Simulation summary

## B2 ruthenium monoaluminide, +0.5% biaxial strain in the (111) plane
PBE results
remark: without LO-TO splitting
highest optical phonon frequency at Γ: 314 1/cm

## SnSi5Ge6 [No. 6], +0.8% uniaxial strain along [100]
GLLB-SC results
remark: doubtful: the k-points may have missed a band edge, or a crossing of bands
CBM effective mass: 0.37 m0

## stannite copper cadmium tin selenide [No. 121], -1.6% biaxial strain in the (001) plane
PET-OMAD-S (machine-learned potential) results
strain energy E_s: 2.141 meV atom⁻¹
avg. in-plane stress (+ = tension): -0.908 GPa

## Ag2H6SeSO10 [No. 1]
MACE-MPA-0 (machine-learned potential) results
V/N: 12.7 A^3/atom

## ordered AlAs0.75P0.25 [No. 215]
PBEsol results
reciprocal of the direction-averaged inverse hole effective mass: 0.256 m0
VRH shear modulus G: 40.82 GPa
Hill-averaged Young's modulus: 103.8 GPa
second-order elastic constant C11: 112.7 GPa
second-order elastic constant C12: 57.36 GPa

## ruthenium oxide [No. 136], at 3 GPa
GFN1-xTB (tight binding) results
V/N: 10.4 A^3/atom
experiment: RuO2 (P42/mnm) at ambient pressure: volume 10.45 Å³/atom (diffraction)

## AgCu3Ni2Sn2 [Amm2]
PBEsol results
remark: doubtful: it includes the strain energy of another functional's geometry
formation energy: -0.03 eV/atom

## Ti8C5 [No. 166]
rev-vdW-DF2 results
remark: doubtful: it includes the strain energy of another functional's geometry
formation energy: -0.81 eV/atom

## Ga8SnGeO16 [No. 2], -3% biaxial strain in the (010) plane
r2SCAN results
CBM effective mass: 0.29 m0

## AgAlSb4O12 [P2/m], +4.5% shear strain between [100] and [010]
PET-OMat-S (machine-learned potential) results
strain energy E_s: 2.805 meV atom⁻¹
shear stress τ: 1.560 GPa

## TiCr3O6 [No. 146]
MACE-MPA-0 (machine-learned potential) results
remark: without LO-TO splitting
highest optical phonon frequency at Γ: 562 1/cm

## lanthanum yttriate [No. 12], -3% biaxial strain in the (001) plane, other dimensions held
r2SCAN results
mean NN distance: 2.262 angstrom
min. O–1NN distance: 2.140 angstrom
largest O–ligand distance in the first coordination shell: 2.971 angstrom

## ordered Sn0.5Si0.5O2 [No. 65], at 3 GPa
HSE06@PBE results
theoretical E_g^dir: 4.201 eV

## Pt2TlS3 [No. 164], +1.5% biaxial strain in the (0001) plane
PBE results
a-axis length: 7.310 angstrom
unit-cell parameter c: 6.105 angstrom
density ρ: 8.119 g/cm³
mean NN distance: 2.495 angstrom
min. S–1NN distance: 2.366 angstrom
largest S–ligand distance in the first coordination shell: 2.434 angstrom

## Pb2F2ClBr [P4mm], +1.5% uniaxial strain along [100]
r2SCAN results
CBM effective mass: 0.45 m0

## BaSiN2 [No. 156]
MACE-MPA-0+D3(BJ) (machine-learned potential) results
remark: without LO-TO splitting
highest optical phonon frequency at Γ: 998 1/cm

## Sc2AgCuCl8 [No. 81], +4.5% biaxial strain in the (110) plane
PBEsol results
CBM effective mass: 0.95 m0

## Ba2NbPbO6 [Amm2]
PBE results
V/N: 16.9 A^3/atom

## Mo6PbS8 Chevrel phase, +1.5% biaxial strain in the (0001) plane
LDA results
remark: doubtful
density of states N(E) averaged over approximately E_F ± 0.4 eV: 0.490 states/eV per atom

## ordered Sn0.5Ge0.5Te [No. 6]
PBEsol results
V/N: 29.1 A^3/atom

## W3ReO12 [No. 25]
SevenNet-l3i5 (machine-learned potential) results
lowest zone-center optical phonon frequency (negative if imaginary): -66.26 1/cm

## MoReS2Te2 [No. 156], -3% biaxial strain in the (0001) plane
optB88-vdW results
density of states N(E) averaged over approximately E_F ± 0.2 eV: 0.378 states/eV per atom

## ordered BaSi1.5Ge0.5 [No. 44], -1.5% uniaxial strain along [010]
PBEsol results
density of states N(E) averaged over approximately E_F ± 0.2 eV: 0.315 states/eV per atom
strain energy E_s: 1.058 meV atom⁻¹
σ (uniaxial, tension positive): -0.825 GPa

## SnSe2 [P42/mnm]
LDA results
V/N: 26.9 A^3/atom
experiment: SnSe2 (P-3m1): volume 25.64 Å³/atom (diffraction)

## Cd2Zn3SeTe4 [R3m], -2.4% uniaxial strain along [1-100]
PBEsol results
mean strain normal to the load axis: 0.756 %

## ordered Si0.1Ge0.9 [No. 160]
MACE-MPA-0 (machine-learned potential) results
formation energy: 0.01 eV/atom

## zirconium nickel stannide half-Heusler, +2% biaxial strain in the (001) plane, other dimensions held
LDA results
strain energy E_s: 15.12 meV atom⁻¹
avg. in-plane stress (+ = tension): 6.386 GPa

## SnGe2Si3N8 [No. 6], +3.6% biaxial strain in the (001) plane, other dimensions held
PBEsol results
avg. in-plane stress (+ = tension): 12.89 GPa

## Fe2YSi2 [No. 139]
PBEsol results
V/N: 14.5 A^3/atom

## Ti6TaVC4 [No. 8], at 9 GPa
PBE results
V/N: 12.4 A^3/atom

## AuCuSn2 [No. 44], +2% biaxial strain in the (010) plane, other dimensions held
PBEsol results
density of states N(E) averaged over approximately E_F ± 0.4 eV: 0.364 states/eV per atom
strain energy E_s: 9.649 meV atom⁻¹
avg. in-plane stress (+ = tension): 3.577 GPa

## NaMoN3 [No. 221]
PET-MAD-S 1.6 (machine-learned potential) results
compression modulus: 155 GPa